Formula, Symmetry, Case, Method, Remark, VBM depth below vacuum [eV], experiment
SnCaF₂I₂, P4mm, "free-standing 2D crystal, layer number N = 1", LDA, doubtful, 6.04, -
zinc-blende AlAs, F-43m, "(110) surface, 6.1 Å film", LDA, -, 5.56, AlAs (F-43m): ionisation energy = 6 eV
Sb2Se3, Pnma, "sheet, 2 layers", PBE+D3, -, 4.96, "Sb2Se3 (orthorhombic, Pbnm setting, Pnma): ionisation energy = 5.13 eV ((100) face, XPS valence band edge and secondary electron cut-off)"
(101̄0)-oriented AlGaCu₂O₄ surface, P3̄m1, t_film = 10.1 Å, PBEsol, -, 5.04, -
(112̄0)-oriented ordered Sn₀.₅Si₀.₅C surface, P3m1, t_film = 8.4 Å, PBEsol, -, 4.77, -
(112̄0)-oriented 2H-ScCuO₂ surface, -, t_film = 8.0 Å, PBEsol, -, 4.24, -
Al4AsSb3, Cm, "(010) surface, 8.6 Å film", HSE03, -, 5.30, -
Janus SnSSe, P3m1, "free-standing 2D crystal, 4 monolayers", PBE0@PBE, doubtful, 6.32, -
MnS₂, P1̄, "free-standing 2D crystal, 2 monolayers", PBE+D3(BJ), -, 5.62, -
TiO₂(B), -, "(001) face, t_film = 18.8 Å", PBEsol, -, 6.96, "TiO2 (P42/mnm): ionisation energy = 7.57 eV (single crystal, (001) face, UPS work function plus XPS valence-band edge)"
Ge3Sn, P3m1, "(11-20) surface, 8.3 Å film, hydrogen-capped", PBEsol+D3(BJ), -, 4.60, -
(110)-oriented ZnSe surface, -, t_film = 8.0 Å, HSE06@PBE, -, 6.38, ionisation energy = 6.82 eV ((110) face)